Calculated properties

BeCd$_{3}$Se$_{4}$ (space group P$\bar{4}$3m, cubic)
functional: PBEsol
volume: 25 Å³/atom

VNi$_{6}$Bi (space group P4/mmm, tetragonal)
functional: PBEsol
volume: 12 Å³/atom

Si$_{3}$GeS$_{4}$Se$_{4}$ (space group P1, triclinic)
functional: r²SCAN
volume: 25 Å³/atom

Na$_{2}$SICl$_{3}$Br$_{2}$ (space group Fmm2, orthorhombic)
functional: MACE-MPA-0+D3(BJ) (machine-learned potential)
remark: doubtful: it relaxed to a cell whose proportions differ from the given one's by over 8%
volume: 29 Å³/atom

rhombohedral nickel carbide, +1% uniaxial strain along [11-20]
functional: r²SCAN+rVV10
volume: 10 Å³/atom

HgMg$_{2}$ZnSeTe$_{3}$ (space group Amm2, orthorhombic)
functional: HSE06
volume: 31 Å³/atom

W3Rh5 (space group Amm2)
functional: PBEsol
volume: 14 Å³/atom

VPd$_{2}$Cd (space group Cmmm, orthorhombic)
functional: HSE06
volume: 15 Å³/atom

Sc$_{2}$ZrTiIn$_{2}$ (space group P$\bar{3}$m1, trigonal)
functional: PBEsol
volume: 21 Å³/atom

NbAu (space group P4/mmm, tetragonal)
functional: mBEEF
volume: 17 Å³/atom

ZnAu$_{2}$F$_{8}$ (space group C2/m, monoclinic)
functional: rVV10
volume: 14 Å³/atom
experimental value: ZnAu2F8 (P21/c): volume 14.07 Å³/atom (diffraction)

LiBSe$_{2}$ (space group I$\bar{4}$2d, tetragonal), at 4.5 GPa
functional: r²SCAN+D3(BJ)
volume: 16 Å³/atom

ordered Sn$_{0.2}$Ge$_{0.8}$ (space group R3m, rhombohedral), -0.8% uniaxial strain along [0001]
functional: PET-OMat-S (machine-learned potential)
volume: 26 Å³/atom

TiIr$_{4}$Al$_{5}$ (space group P4/mmm, tetragonal)
functional: OFR2
volume: 14 Å³/atom

Rh$_{2}$PdZn$_{3}$ (space group P4/mmm, tetragonal)
functional: r²SCAN+D3(BJ)-ATM
volume: 13 Å³/atom

MgGa$_{2}$Se$_{2}$Te$_{2}$ (space group C2, monoclinic)
functional: r²SCAN+D3(BJ)
volume: 28 Å³/atom

ZnRh$_{3}$ (space group P$\bar{6}$m2, hexagonal)
functional: AM05
volume: 13 Å³/atom

LaPtP (space group P$\bar{6}$m2, hexagonal)
functional: r²SCAN-L
volume: 21 Å³/atom

cubic scandium nitride, +4.5% uniaxial strain along [111]
functional: HSE06
volume: 12 Å³/atom
experimental value: unstrained ScN (Fm-3m): volume 10.94 Å³/atom (diffraction)

Zr$_{3}$TiV$_{4}$Ge$_{4}$ (space group I4mm, tetragonal)
functional: PET-MAD-S 1.6 (machine-learned potential)
volume: 17 Å³/atom

ordered Ge$_{0.5}$Si$_{2.5}$C (space group Pmm2, orthorhombic), +3.6% uniaxial strain along [100]
functional: r²SCAN
volume: 15 Å³/atom

I6In2LaNa (space group R3)
functional: PET-OMAD-S (machine-learned potential)
volume: 43 Å³/atom

Heusler Co$_{2}$FeSi, -3.6% uniaxial strain along [001]
functional: HSEsol
volume: 11 Å³/atom

Cd$_{2}$HgS$_{2}$Te (space group P3m1, trigonal)
functional: PBEsol
volume: 28 Å³/atom